Computed values

[optB88-vdW] wurtzite silicon carbide (remark: without LO-TO splitting): highest phonon wavenumber at q = 0 (without LO–TO splitting) = 816 cm^-1 [experiment: SiC (3C (zinc blende), F-43m): highest zone-centre phonon 797.5 cm⁻¹ (292 K, FTIR reflectance)]
[HSE06@PBE] wurtzite zinc sulfide, (112̄0) in-plane biaxial strain of -2.4%: calculated minimum direct band gap = 3.314 eV [experiment: unstrained ZnS (2H, P63mc): band gap 3.91 eV (2 K, gap at Gamma)]
[SCAN] Mo₂S₃Se, atomically thin sheet, uniaxial Δa/a0 = +1.5%, with a the shortest lattice vector (remark: doubtful): ionization energy = 5.7 eV
[LDA] Lu2In3Ga3 (Pmm2): calculated energy band gap = 0.0 eV
[r2SCAN+rVV10] WTaS₃Se, atomically thin sheet, uniaxial strain of +2% in the sheet plane, transverse to the shortest primitive vector: average DOS within approximately ±0.2 eV of the Fermi level = 0.431 states/eV per atom
[GW (G0W0 from PBE)] Zn₂PI (P3m1, #156): calculated minimum direct band gap = 1.690 eV
[PBE] ZrCS (C2/m, #12): a-axis length = 8.024 angstrom, unit-cell parameter b = 3.580 angstrom, lattice constant c = 6.753 angstrom, crystallographic density Dx = 4.946 g/cm^3, average nearest-neighbor distance = 1.919 angstrom, β (conventional cell) = 110.5 deg
[r²SCAN] Th5Sb3 (P63/mcm), at 8 GPa: relative volume variation = -8.246 %
[rev-vdW-DF2] ReMoTe₄ (P6̄m2, #187): a-axis length = 3.594 angstrom, lattice constant c = 13.71 angstrom, crystallographic density Dx = 8.583 g/cm^3, average nearest-neighbor distance = 2.718 angstrom
[PBEsol] Pb₄SeSTe₂ (P4/mmm, #123), under +3% shear between [001] and [110]: strain-induced change in total energy = 1.050 meV/atom, shearing stress = 0.408 GPa
[LDA] HfZr2TiSi4 (Pmm2), at 12 GPa: average DOS within approximately ±0.2 eV of the Fermi level = 0.452 states/eV per atom
[PBE+U] FeAg₃K₂O₄ (Ibam, #72): formation enthalpy = -0.9 eV/atom
[PBE] Ga₃InO₆ (Cm, #8), uniaxially strained by -2% along [001]: atomic volume = 12 Å³/atom
[RPBE] Fe₂Ni (Fm3̄m, #225): formation enthalpy = 0.5 eV/atom
[PBEsol] Sn₃Na (Pm3̄m, #221): wavenumber of the lowest-lying optical phonon at the Brillouin zone centre (negative if imaginary) = 57.21 cm^-1
[GFN1-xTB (tight binding)] Si5GeN8 (Pm), -0.75% biaxial strain in the (001) plane: hole conductivity effective mass (directional harmonic mean) = 1.865 m_e, strain-induced change in total energy = 1.316 meV/atom, avg. in-plane stress (+ = tension) = -2.445 GPa